HSE run on ordered RbCl0.2I0.8 [No. 71], (010) facet, 10.8 Å thick layer finished: calculated band gap = 4.78 eV
MS-B86bl run on Ir5Cu2 [No. 71] (remark: doubtful: it includes the strain energy of another functional's geometry) finished: energy of formation = 0.11 eV per atom
GGA-PBEsol run on Hg4AgPd4 [No. 139] finished: density of states within about 0.4 eV of the Fermi level = 0.306 states/eV per atom
TM run on V6MoAl [No. 38] finished: density of states within about 0.4 eV of the Fermi level = 1.123 states/eV per atom
HSE run on β-GaSe [P63/mmc], Ni substituting for Se, 1 in 16 finished: calculated widest gap near the Fermi level = 1.122 eV, calculated gap between filled and empty levels = 1.122 eV [observed: undoped GaSe (P63/mmc): band gap 1.92 eV (powder, diffuse reflectance)]
r2SCAN+D3(BJ) run on TiSnTaS6 [No. 8], V_S^{×} defect (next to 1 Ta and 2 Ti), supercell of 27 atoms finished: density of states within about 0.4 eV of the Fermi level = 0.370 states/eV per atom
r²SCAN run on Ti2VMo2 [No. 166], Ta_Ti defect, 1 in every 14 substituted finished: substitution energy = 0.04 eV
r2SCAN+rVV10 run on MgNi6Ge6 [No. 191], (10-11) facet, 11.4 Å thick layer finished: surface energy = 1.33 J/m²
r2SCAN+rVV10 run on beta-Ni2P2O7, (110) facet, 9.9 Å thick layer (remark: not the ground state) finished: electron affinity = 5.04 eV
r2SCAN+rVV10 run on Mg3Pd4Al2 [No. 164], (10-11) facet, 10.3 Å thick layer (remark: doubtful: it includes the strain energy of another functional's geometry) finished: surface energy = 1.79 J/m²
HSE run on Fe3Pt4PdNi4 [No. 6] finished: density of states within about 0.4 eV of the Fermi level = 0.283 states/eV per atom, spin polarisation near the Fermi level = -29.00 %, largest spin moment on one atom = 3.674 μB
r²SCAN run on ordered Sn0.4Ge0.6 [No. 15], In_Sn defect (next to 4 Ge), 1 in every 12 substituted finished: density of states within about 0.4 eV of the Fermi level = 0.154 states/eV per atom
HISS run on Ca2NiAgC [P4/mmm], Li substituting for Ni, 25% Li finished: density of states within about 0.4 eV of the Fermi level = 0.305 states/eV per atom
HSE run on Ru3CuAl4 [No. 123], Zn_Al defect, 6.25% Zn substitution finished: density of states within about 0.4 eV of the Fermi level = 0.274 states/eV per atom
optPBE-vdW run on chalcopyrite ZnGeP2 [I-42d], B substituting for Ge, 1 in 8 finished: calculated widest gap near the Fermi level = 1.253 eV, calculated gap between filled and empty levels = 0.000 eV [observed: undoped ZnGeP2 (chalcopyrite, I-42d): band gap 2.2 eV (298 K)]
r²SCAN run on K2FeGeTe4 [I-42m], neutral K vacancy, 32-atom cell, from the pure elements finished: defect formation energy = 2.12 eV
optB88-vdW run on TaMo7Ga4C4 [No. 39], dopants far apart finished: density of states within about 0.4 eV of the Fermi level = 0.584 states/eV per atom
GGA-PBEsol run on CoB [No. 141], (110) facet, 6.2 Å thick layer finished: density of states within about 0.2 eV of the Fermi level = 0.680 states/eV per atom
OFR2 run on Ti3MoN2 [C2/m], (100) surface, 8.5 Å film (remark: doubtful: it includes the strain energy of another functional's geometry) finished: surface energy = 1.81 J/m²
HSE06+D3 run on Nb2W2O11 [R-3m], sheet, 1 layer finished: ionization potential = 10.12 eV
HSE run on Al2NP [No. 26], (110) facet, 15.1 Å thick layer finished: surface energy = 0.88 J/m²
r²SCAN run on β-FeSO4, H_i^{×} defect, supercell of 48 atoms finished: calculated widest gap near the Fermi level = 0.718 eV, calculated gap between filled and empty levels = 0.000 eV
r2SCAN+rVV10 run on Hf2PtS3Se3 [No. 8], sheet, 2-layer finished: hole mass (harmonic mean over directions) = 0.284 m_e
r2SCAN+SOC run on WAlO4 [Cmmm], (100) surface, 6.3 Å film finished: surface energy = 1.94 J/m²